DFT results

We ran r2SCAN+D3(BJ) on C10H10F6IN2P (space group C2/m, #12) (remark: doubtful) and found that its direction-averaged hole mass m_h (harmonic mean) is 1.662 m_e.
We ran DFT (PBEsol) on Mn2InAl (space group P4/mmm) (remark: doubtful: the cells may differ in a second way, such as a distortion that only some of them made, so their differences needn't come from the stated change) and found that its magnetization M is 1.21 μB per atom.
We ran DFT (PBEsol) on Hf3VCo2Ge3 (space group Amm2, #38) and found that its softest optical mode frequency at q = 0 (negative if unstable) is 82.04 1/cm.
We ran r2SCAN+rVV10 on HfSTe (space group R-3m, #166) and found that its ΔH_f is -1.41 eV/atom.
We ran r2SCAN+SOC on MgZnLa2Al2 (space group Immm, #71) and found that its ΔH_f is -0.32 eV/atom.
We ran PBEsol+SOC on BaAg2GeSi (space group I4mm, #107) and found that its density of states within about 0.2 eV of the Fermi energy is 0.362 states/eV per atom.
When anticotunnite dimagnesium silicide is calculated with DFT (r2SCAN), the maximum distance from Si to its first-shell neighbors is 3.070 angstrom.
When SmNaO2 (space group R-3m, #166) is calculated with DFT (PBEsol), the ρ is 4.792 g/cm^3, the average nearest-neighbor distance is 2.185 angstrom, the unit cell dimension a is 3.567 angstrom, the lattice parameter c is 19.37 angstrom and the mean Na-site bond distance (CN = 2) is 2.137 angstrom.
When ZnCN2 (I-42d) is measured, the volume is 13.16 Å³/atom (293 K, diffraction). We ran PET-MAD-S 1.6 (machine-learned potential) on ZnCN2 (space group P63/mmc) and found that its V/N is 10.6 A^3/atom.
We ran LAK on Fe6GaTl (space group P4/mmm, #123) and found that its calculated band gap is 0.00 eV.
When PtSCl2 (space group P-1, #2) ((100) in-plane biaxial strain of +2.4%) is calculated with DFT-LDA, the calculated band gap is 1.60 eV.
We ran hybrid DFT (HSE06) on InGaAl5P7 (space group R3m, #160) ((0001) in-plane biaxial strain of +1%) and found that its m_e* is 0.33 m_e.
When CdTiGa2 (space group P4/mmm, #123) is calculated with hybrid DFT (HSE06), the single-crystal elastic constant C13 is 59.48 GPa, the single-crystal elastic constant C33 is 191.5 GPa, the single-crystal elastic constant C44 is 41.66 GPa, the polycrystalline Poisson's ratio ν (Hill average) is 0.275, the longitudinal acoustic velocity (polycrystalline average) is 4.843 km/s and the polycrystalline shear wave velocity is 2.700 km/s.
When V5Au7 (space group C2/m, #12) is calculated with DFT (PBEsol), the density of states within about 0.4 eV of the Fermi energy is 1.013 states/eV per atom, the DOS spin polarization near E_F is 14.16 % and the maximum local spin moment is 1.554 μ_B.
When Cs3GeSb3 (space group Cm, #8) is calculated with MACE-MPA-0 (machine-learned potential), the softest optical mode frequency at q = 0 (negative if unstable) is 32.79 1/cm.
We ran DFT (PBEsol) on CsRbLi2SiO4 (space group P-1, #2) and found that its direction-averaged hole mass m_h (harmonic mean) is 3.596 m_e.
When Hf2NbAl (space group Cmcm) (-3% uniaxial strain along [001], other dimensions held) is calculated with hybrid DFT (HSE06), the density of states within about 0.2 eV of the Fermi energy is 0.599 states/eV per atom, the total energy per atom referenced to zero strain is 13.31 meV atom⁻¹ and the stress along the uniaxial loading direction (positive for tension) is -7.229 GPa.
When Ba2ZnHgO4 (space group P2/m, #10) is calculated with DFT (PBEsol), the calculated minimum direct band gap is 2.755 eV.
When KZn4As3 (space group P4/mmm, #123) is calculated with DFT-LDA, the ΔH_f is -0.25 eV/atom.
When KHg2PSe4 (space group I222, #23) is calculated with HSEsol, the m_e* is 0.15 m_e.
We ran HSE06+D3(BJ) on methyl cyanide (space group P21/c, #14) (pressure: 6 GPa) and found that its calculated minimum direct band gap is 7.648 eV and its direction-averaged hole mass m_h (harmonic mean) is 2.402 m_e.
When Ca2Co6As5 (space group I4/mmm, #139) is calculated with DFT (PBE), the ΔH_f is -0.49 eV/atom.
When Nb8Si (space group I4/mmm) is calculated with MACE-MPA-0 (machine-learned potential) (remark: doubtful: the cell is unstable against strain in DFT), the single-crystal elastic constant C44 is 32.71 GPa, the polycrystalline Poisson's ratio ν (Hill average) is 0.416, the longitudinal acoustic velocity (polycrystalline average) is 5.221 km/s, the polycrystalline shear wave velocity is 1.978 km/s and the Debye temperature from elastic wave velocities is 257.1 K.
When MgSnPSb (space group I212121, #24) is calculated with DFT (r2SCAN), the ΔH_f is -0.27 eV/atom.